SnScIO6 (P312) was studied in PBEsol, where its E_onset (α = 10 μm⁻¹) equals 2.107 eV, its R(589 nm) equals 28.97 % and its wavenumber of the lowest-lying optical phonon at the Brillouin zone centre (negative if imaginary) equals 75.67 cm⁻¹. Within LDA, Zr5RuN5 (C2/m) is found to have a calculated Eg of 0.00 eV. Sb4TeSe3Br4 (P3m1) was studied in TPSSh, where its calculated Eg equals 1.43 eV. SrPbNBr (R3m) was studied in r2SCAN+rVV10, where its calculated Eg equals 1.96 eV. Within MS0, Ni3ZrGe2Si2 (Pm) (+1.8% shear strain between [010] and [100]) is found to have a density of states within about 0.2 eV of the Fermi energy of 0.372 states/eV per atom. Within HSE06, SnO (I4/m) (+1.2% biaxial strain in the (100) plane) is found to have a calculated minimum vertical band gap of 1.899 eV. Experimentally, unstrained SnO (P4/nmm) has a smallest direct gap of 2.5 eV. Within GAM, CuPd5Co2 (I4/mmm) is found to have a density of states within about 0.2 eV of the Fermi energy of 1.722 states/eV per atom, an electron spin polarization in an energy window around EF of -82.83 % and a maximum site-projected spin moment of 2.204 Bohr magnetons. KHF2 (P63/mmc) was studied in HSE06, where its c44 equals 2.98 GPa and its vL (polycrystal) equals 3.992 km/s. SnAuSb (F-43m) was studied in sX-LDA (remark: doubtful), where its density of states within about 0.2 eV of the Fermi energy equals 0.230 states/eV per atom. Within r2SCAN+D3(BJ), C6H4ClN3 (P-1) (at 0.5 GPa) (remark: doubtful) is found to have a hole effective mass (harmonic mean over directions) of 4.126 mₑ. Within PBEsol, LiGeP (P6_3mc) is found to have a formation energy from the elements of -0.32 eV/atom. Within HSE06, TaY3O7 (Cmcm) is found to have a lattice parameter a of 7.395 angstrom, a cell parameter along the b axis of 10.47 angstrom, a c-axis length of 7.452 angstrom, a density ρ of 6.446 g/cm3, a mean NN distance of 2.086 angstrom and a minimum first-shell coordination distance d_min of O of 1.968 angstrom. Ni5AuIn9 (P31m) was studied in PBEsol, where its bulk modulus B equals 108 GPa. Within PBEsol, AlCoTi (P-62m) is found to have a density of states within about 0.2 eV of the Fermi energy of 0.544 states/eV per atom, an electron spin polarization in an energy window around EF of 14.13 % and a maximum site-projected spin moment of 0.261 Bohr magnetons. CoMn2Ge (P4/mmm) was studied in HSE12 (remark: doubtful: it relaxed to a cell whose proportions differ from the given one's by over 8%), where its magnetic moment per atom equals 2.61 μB per atom. When CoMn2Ge (F-43m) is measured, the saturation moment per atom is 0.7475 μB (polycrystal, 5 K, SQUID). Cu2SrO4 (I4_1/a) (+2.4% shear strain between [110] and [001]) was studied in r2SCAN, where its calculated Eg equals 0.93 eV. La2RhPt3Sn4 (P-4m2) was studied in BEEF-vdW, where its calculated Eg equals 0.00 eV. Within HSE06, PtIn2GeO6 (R3) (+3.6% uniaxial strain along [0001], other dimensions held) is found to have a ΔE vs. the undeformed cell of 9.689 meV atom⁻¹ and a uniaxial stress σ (positive in tension) of 7.648 GPa. TaLaSr2O6 (R-3) was studied in PBEsol (remark: without LO-TO splitting), where its highest Γ-point phonon frequency equals 767 cm⁻¹. Within HSE06, chalcopyrite AgGaSe2 (I-42d) (+2.25% shear strain between [110] and [001]) is found to have a calculated minimum vertical band gap of 1.411 eV, a hole effective mass (harmonic mean over directions) of 0.310 mₑ, a ΔE vs. the undeformed cell of 1.014 meV atom⁻¹ and a shear stress τ of 0.570 GPa. When unstrained AgGaSe2 (I-42d) is measured, the band gap is 1.7 eV (optical absorption edge). Within RPA@r2SCAN, CdCa2H6 (I4/mmm) is found to have a formation energy from the elements of -0.23 eV/atom. Mo2Hf3C2N3 (R3m) (at 5 GPa) was studied in r2SCAN, where its average volume per atom equals 11.2 Å^3/atom. Within DD-RSH-CAM, N (C2/m) (at 2 GPa) is found to have a calculated Eg of 13.94 eV. Measurements on N2 (Pa-3) find an optical gap of 8.5 eV (film, 6 K, VUV absorption). Ga2PdF8 (C2/m) (at 1 GPa) was studied in LDA, where its calculated Eg equals 0.25 eV.